Computed values

With r2SCAN, we obtain for CuMgO2 in Cmme (+1.5% uniaxial deformation along [010]) a volume of 9.4 Å³ per atom.
Calculations on In5P4Sb in Imm2 with PET-OMAD-S (machine-learned potential) yield a volume of 27.0 Å³ per atom.
With r2SCAN, we obtain for SnPtSc in F-43m a volume of 21.7 Å³ per atom. When SnPtSc (P-62c) is measured, the volume is 19.13 Å³/atom (diffraction).
Calculations on Cu2Cd2Ca3As4 in P-3m1 with r2SCAN yield a volume of 21.7 Å³ per atom.
Calculations on Al4AsSb3 in Pmm2 with PBEsol yield a volume of 27.5 Å³ per atom.
With PET-MAD-S 1.6 (machine-learned potential), we obtain for ZnCdSeTe in P3m1 (-3% equibiaxial strain in (0001)) a volume of 27.5 Å³ per atom.
With MACE-MPA-0 (machine-learned potential), we obtain for RhNiCu in P3m1 a volume of 12.6 Å³ per atom.
Calculations on Zr2S in P-3m1 with mBEEF yield a volume of 20.1 Å³ per atom.
Calculations on CuAg2Mo2 in I4mm with r2SCAN yield a volume of 15.2 Å³ per atom.
Calculations on AlSc2Si2 in P4/mbm with MACE-MPA-0 (machine-learned potential) yield a volume of 17.3 Å³ per atom.
Calculations on GaIn4P4As in I-4m2 (at 1 GPa) with PBEsol yield a volume of 24.4 Å³ per atom.
Calculations on CuPt-ordered Ga2PAs (-0.5% equibiaxial strain in (0001)) with MACE-MPA-0 (machine-learned potential) yield a volume of 22.0 Å³ per atom.
With HSE06, we obtain for magnesium chromate(VI) (MgCrO4) in P21/c a volume of 23.8 Å³ per atom. In experiments on MgCrO4 (Cmcm), the volume is 11.78 Å³/atom (diffraction).
Calculations on Ta2K2SeS3 in P3m1 with PET-OMat-S (machine-learned potential) yield a volume of 20.9 Å³ per atom.
With HSE03, we obtain for MgRh5 in P-62m a volume of 13.9 Å³ per atom.
Calculations on W2TaC2 in Immm with HSE12s+SOC yield a volume of 11.8 Å³ per atom.
Calculations on P3S3O2 in I4/mmm with r²SCAN+D3(BJ) yield a volume of 14.1 Å³ per atom.
Calculations on ZnHg2MgCd2S6 in Cm (-2% equibiaxial strain in (001)) with PET-OMAD-S (machine-learned potential) yield a volume of 23.1 Å³ per atom.
With OFR2, we obtain for AgKSe in Cmcm a volume of 28.2 Å³ per atom. In the lab, AgKSe (P4/nmm) shows a volume of 25.84 Å³/atom (diffraction).
Calculations on Co3VSe4 in P-43m with rSCAN yield a volume of 18.6 Å³ per atom.
Calculations on In6Hf in Fm-3m with LDA yield a volume of 23.7 Å³ per atom.
Calculations on In3CuP2S2 in P-4m2 with PBEsol+D3(BJ) yield a volume of 22.4 Å³ per atom.
Calculations on Cd4ZnSTe4 in R3m with r2SCAN yield a volume of 31.8 Å³ per atom.
Calculations on Zn2HgMg2Se5 in I-4m2 with PBEsol yield a volume of 25.1 Å³ per atom.
Calculations on AuTiSi2 in P4/mmm with HISS+SOC yield a volume of 14.7 Å³ per atom.
Calculations on Tl2MnSnSe4 in I-42m with PBEsol yield a volume of 26.2 Å³ per atom.
Calculations on LiRh2Al in Fm-3m with PBEsol yield a volume of 12.5 Å³ per atom.
With SCAN+rVV10, we obtain for hafnium(IV) telluride (HfTe2) in I4/mmm a volume of 25.1 Å³ per atom.
Calculations on SnMgPb2Se4 in P2/m (+0.75% uniaxial deformation along [010]) with PBEsol yield a volume of 26.0 Å³ per atom.
With SevenNet-l3i5 (machine-learned potential), we obtain for palmierite-type Nb2Ba3O8 (-2.4% equibiaxial strain in (0001)) a volume of 17.6 Å³ per atom. When unstrained Nb2Ba3O8 (R-3m) is measured, the volume is 17.29 Å³/atom (diffraction).
Calculations on In4P3As in Amm2 with LDA yield a volume of 25.6 Å³ per atom.
With SevenNet-0 (machine-learned potential), we obtain for Au2GaScO6 in P2/m a volume of 12.6 Å³ per atom.